Computed values

Ta2TiW3Mo10 in Pmmm, #47 by DFT-PBEsol => transverse elastic wave velocity in the polycrystal 3.009 km s⁻¹, θD from elastic constants 400.9 K
CsGaSe2 in C2/c, #15, (001) surface, t_film = 11.3 Å by DFT-PBEsol => VBM depth below vacuum 5.13 eV
HfNiZn11 in P-1, #2 by AM05 => density of electronic states g(E) within roughly 0.4 eV on either side of the Fermi level 0.320 states/eV per atom
SrCa3Hf4O12 in Pm, #6, S_O (site 4 of 8), 1 out of 24 by DFT-HSE06 => calculated largest gap near EF 5.317 eV, calculated E_LUMO − E_HOMO 5.317 eV
Sc3SnN2 in P6_3/mmc, #194, Sc_Sn^0, 36-site supercell, all Δμ = 0 relative to the elemental phases by r²SCAN+SOC => formation energy 1.81 eV
MgCu2Se2 in R-3m, #166, (10-11) surface, t_film = 10.0 Å by DFT-HSE06 => mean nearest-neighbour distance 2.464 Å, vertical distance between the film's topmost and bottommost nuclei 8.548 Å, shortest interatomic distance 2.404 Å
In2Ga2S3Se, isolated sheet by PBEsol+D3 (remark: doubtful) => CBM depth below vacuum 4.26 eV
Gd2S3 in Pnma, #62, (001) surface, t_film = 15.1 Å by DFT-PBEsol => magnetic moment per atom 2.80 μB/atom
Ca3Pd8Au in Cm, #8, V_Ca^0 (next to 3 Au, 1 Ca and 12 Pd), 36-site supercell, all Δμ = 0 relative to the elemental phases by DFT-PBEsol => formation energy 4.13 eV
CuHf2Bi3 in P-4m2, #115, Zn_Cu, 1 out of 4 by DFT-r2SCAN => ΔE_sub -0.42 eV
HfSnS2Se2 in C2/m, #12 by r²SCAN+D3(BJ) => cell length a 25.14 Å, lattice parameter b 3.720 Å, c lattice constant 6.431 Å
Fr2GeAs2 in Ibam, #72 by PET-MAD-S 1.6 (machine-learned potential) => formation energy per atom -0.47 eV/atom
Zr3Zn3N in Fd-3m, #227, Hf_Zr, 1 out of 12 by WC (remark: doubtful: it includes the strain energy of another functional's geometry) => ΔE_sub 0.08 eV
D022 NbAl3, Cu_Al (site 2 of 2), 1 out of 27 by DFT-r2SCAN => cell length a 3.817 Å, c lattice constant 8.623 Å, avg. dopant–NN distance (12 neighbors) 2.775 Å, relative change in volume per atom -0.362 %
Hf2TiAl3 in P6_3/mmc, #194, (10-10) surface, t_film = 4.6 Å by DFT-r2SCAN => work function 3.94 eV
cubic Laves phase ScAl2, C_i^0, Sc-rich limit, 24-atom supercell by DFT-PBEsol => formation energy 1.66 eV
SrCuGe in P-6m2, #187, (11-20) surface, t_film = 10.4 Å by DFT-PBEsol => density of electronic states g(E) within roughly 0.2 eV on either side of the Fermi level 0.667 states/eV per atom
InAl2As2Sb in I-4m2, #119 by DFT-HSE06 => calculated largest gap near EF 1.357 eV, calculated E_LUMO − E_HOMO 1.357 eV
Pt2NiCu3 in I41/amd, (001) surface, 5.5 Å film by DFT-HSE06 (remark: doubtful: it includes the strain energy of another functional's geometry) => surface energy γ 1.24 J m-2
Cd4MgHgZn2Te8 in Imm2, #44 by DFT-HSE06 => cell volume per atom 33.5 Å3/atom
PbCd5S3Se3 in Cm, #8, V_S^0 (next to 4 Cd), supercell size: 36 atoms by DFT-HSE06 => calculated largest gap near EF 2.103 eV, calculated E_LUMO − E_HOMO 2.103 eV
CuSiO3 in Pmma, Nb substituting for Si, 12.5% Nb by DFT-HSE06 (remark: not the ground state) => calculated largest gap near EF 3.034 eV, total magnetization of the cell 7 Bohr magnetons, largest on-site spin moment 0.742 Bohr magnetons, calculated E_LUMO − E_HOMO 0.033 eV [experiment: undoped CuSiO3 (dehydrated dioptase, R-3): band gap = 3.52 eV (powder, 300 K, UV-VIS reflectance)]
W2Cr, thin (101)-oriented layer, slab thickness ca. 12 Å, Miller indices {310} in the underlying cubic lattice, Mo substitution at the outermost W positions by optB88-vdW => work function 3.82 eV
AcHgO6I in P312, #149, F_i^0, 27-site supercell, all Δμ = 0 relative to the elemental phases by DFT-HSE06 (remark: doubtful: it includes the strain energy of another functional's geometry) => formation energy 0.03 eV